| formula | space group | system | functional | remark | calculated band gap [eV] | measured |
|---|---|---|---|---|---|---|
| alpha-quartz germania | - | (0001) surface plane, 7.7 Å film | PBE0@PBE | - | 5.1 | bulk GeO2 (hexagonal, quartz type, P3121): band gap 6.6 eV |
| Nb2CSb MAX phase | - | (11-20) surface plane, 8.3 Å film | DFT (PBEsol) | - | 0.0 | - |
| ellisite (Tl3AsS3) | R3m | - | hybrid DFT (HSE06) | - | 1.9 | - |
| E-phase TiNiSi | - | (010) surface plane, 5.4 Å film | DFT-LDA | - | 0.0 | - |
| CoCuSi2 | Pmn21 | (010) surface, 5.2 Å film | DFT (PBE) | - | 0.0 | - |
| SnBi intermetallic | - | film, in (001) orientation,, about 10 Å thick, with Ga for the outermost Sn | DFT (r2SCAN) | - | 0.0 | - |
| orthorhombic PdPtSn8 intermetallic | C222 | (100) surface plane, 6.4 Å film | DFT (PBE) | - | 0.0 | - |
| Ga3PAs2 | P3m1 | (11-20) surface, 5.9 Å film | PBE0@PBE | - | 1.5 | - |
| hexagonal Ca3Ag3As2P | P-62m | - | MS2 | - | 0.0 | - |
| orthorhombic ordered HgS0.2Te0.8 | Imm2 | (100) surface plane, 9.1 Å film | DFT (PBEsol) | - | 0.7 | - |
| B4 magnesium oxide | - | (11-20) surface plane, 9.9 Å film | HSE06+D3(BJ) | - | 4.6 | bulk MgO (phase not stated): band gap 7.8 eV (bulk value, approximate) |
| Mg2CdZnO4 | P3m1 | (11-20) surface, 8.2 Å film | DFT-LDA | - | 1.6 | - |
| Ga2TeSe | P3m1 | - | HSE06@PBE | - | 0.9 | GaTe0.5Se0.5 (alloy, monoclinic, C2/m): band gap 1.8 eV (nanostructure, photoluminescence) |
| cubic ordered Si0.75Ge0.25C | P-43m | - | GW (G₀W₀@PBE) | - | 2.4 | - |
| GaAlN2 | R3m | (11-20) surface, 7.8 Å film | DFT (PBEsol) | - | 1.9 | - |
| orthorhombic ordered TiSi0.5Ge0.5O4 | Immm | - | hybrid DFT (HSE06) | - | 2.8 | - |
| monoclinic ordered Hf0.25Zr0.25Ti0.5O2 | P2 | - | hybrid DFT (HSE06) | - | 4.3 | - |
| HfPtS2Se2 | Imm2 | (110) surface, 10.6 Å film | RPBE | - | 0.3 | - |
| monoclinic tantalum tungsten sulfide (TaWS4) | Cm | freestanding sheet, 2 layers | PBE+D3(BJ) | - | 0.0 | - |
| rhombohedral strontium nitride fluoride | R-3m | (11-20) surface plane, 7.6 Å film | hybrid DFT (HSE06) | - | 1.2 | - |
| SnSi5C6 | P31m | - | DFT (PBE) | - | 2.5 | - |
| triclinic HZn2AsO5 | P-1 | - | RPBE | - | 2.9 | - |
| monoclinic ordered Si0.5Ge0.5 | C2/m | (100) surface plane, 12.8 Å film, hydrogen-capped | PBE0@PBE | - | 2.1 | Si0.5Ge0.5 (alloy, amorphous): optical gap 1.43 eV (film, hydrogenated a-Si,Ge:H, about 50 at.% Ge, magnetron sputtered, Tauc plot) |
| orthorhombic ordered Zr0.5Ti0.5NI | Pmm2 | freestanding sheet, 2 layers | DFT (PBE) | - | 0.4 | - |
| cubic germanium nitride | I-43d | - | PBE0@PBE | - | 4.1 | - |
| monoclinic ordered In0.5Ga0.5P0.5As0.5 | Cm | (010) surface plane, 8.2 Å film | HSE06@PBE | - | 1.9 | - |
| hexagonal ZnLa2P2Te | P-6m2 | (11-20) surface plane, 6.9 Å film | DFT (PBE) | - | 0.8 | - |
| rhombohedral ordered Sn0.25Ge0.75I2 | R-3m | freestanding sheet, 1 layer | PBE0@PBE | - | 3.3 | - |
| Rb2LiInCl6 | Fm-3m | - | r2SCAN+D3(BJ) | - | 3.6 | - |
| InGaAl2Sb4 | Cm | (010) surface, 11.0 Å film | DFT (PBEsol) | - | 0.5 | - |
| orthorhombic manganese selenite | Pnma | (100) surface plane, 12.0 Å film | hybrid DFT (HSE06) | not the ground state | 3.7 | - |
| body-centered tetragonal indium | - | (001) surface plane, 15.7 Å film | DFT (r2SCAN) | - | 0.0 | bulk In (I4/mmm): band gap 0 eV (a metal, no gap) |